1. Al3NiPtRh [Amm2]: MACE-MPA-0 (machine-learned potential) volume 13 Å³/atom
2. Sc5InN6 [C2/m]: PET-OMat-S (machine-learned potential) volume 12 Å³/atom
3. SnGe2O6 [C2]: rigid-ion Morse (force field) volume 18 Å³/atom
4. NiPdCo [I4mm]: GGA-PBE volume 12 Å³/atom
5. ZrHfBr7Cl [P1]: PET-MAD-S 1.6+D3(BJ) (machine-learned potential) volume 32 Å³/atom
6. Cd2TeSe [P-4m2]: optB88-vdW volume 33 Å³/atom
7. Sc3In2N5 [I4/mmm]: GGA-PBE volume 12 Å³/atom
8. GeSnO4 [Pmn21]: rigid-ion Morse (force field) volume 11 Å³/atom
9. ZrHf3O8 [C222]: GGA-PBE volume 14 Å³/atom
10. Mo2WGeSi5 [Cm]: GGA-PBE volume 14 Å³/atom
11. Cd2SSe [P4/nmm]: GGA-PBEsol volume 21 Å³/atom
12. beta-tin: PET-OMAD-S (machine-learned potential) volume 27 Å³/atom [experiment: volume 27.06 Å³/atom (298 K, diffraction)]
13. Pd6SiGe2 [P-6]: PET-OMAD-S (machine-learned potential) volume 14 Å³/atom
14. H4MgZnO4 [C2/m]: PBE+D3(BJ) volume 8 Å³/atom
15. HfV2TiO8 [Cmm2]: GGA-PBE volume 11 Å³/atom
16. Cd3F2Cl4 [I4/mmm]: GGA-PBE volume 28 Å³/atom
17. Ge4Sn [Imm2]: r²SCAN volume 25 Å³/atom
18. C40 VSi2 [P6422]: GGA-PBEsol volume 13 Å³/atom [experiment: volume 12.82 Å³/atom (diffraction)]
19. Cd3ZnHfSrSb4 [Pm]: GGA-PBEsol volume 25 Å³/atom
20. ilmenite-type CoTiO3: GGA-PBE volume 10 Å³/atom [experiment: volume 10.27 Å³/atom (diffraction)]
21. PbSi3C2Ge2 [Pm]: GGA-PBE volume 18 Å³/atom
22. c-silicon: LDA volume 20 Å³/atom [experiment: volume 20.02 Å³/atom (diffraction)]
23. Zn4ZrSnSiGeN8 [P1]: GGA-PBE volume 13 Å³/atom
24. Mo2Cu2NaKN4 [P-42m]: PET-OMAD-S (machine-learned potential) volume 15 Å³/atom
25. RuCoWZr3Si3 [Pm]: PW91 volume 16 Å³/atom
26. zinc-blende AlP [F-43m]: RPBE volume 21 Å³/atom
27. InAl2ScO6 [Cm]: MACE-MPA-0 (machine-learned potential) volume 11 Å³/atom
28. cubic aluminum antimonide: GGA-PBE volume 30 Å³/atom [experiment: volume 28.86 Å³/atom (diffraction)]
29. CdZnTe2 [P3m1]: r²SCAN volume 32 Å³/atom
30. B19 IrW: PET-MAD-S 1.6 (machine-learned potential) volume 15 Å³/atom [experiment: volume 14.78 Å³/atom (diffraction)]
31. Zr2CN [P4/mmm]: GGA-PBE volume 13 Å³/atom
32. Zr2GeSiO8 [Imm2]: LDA volume 10 Å³/atom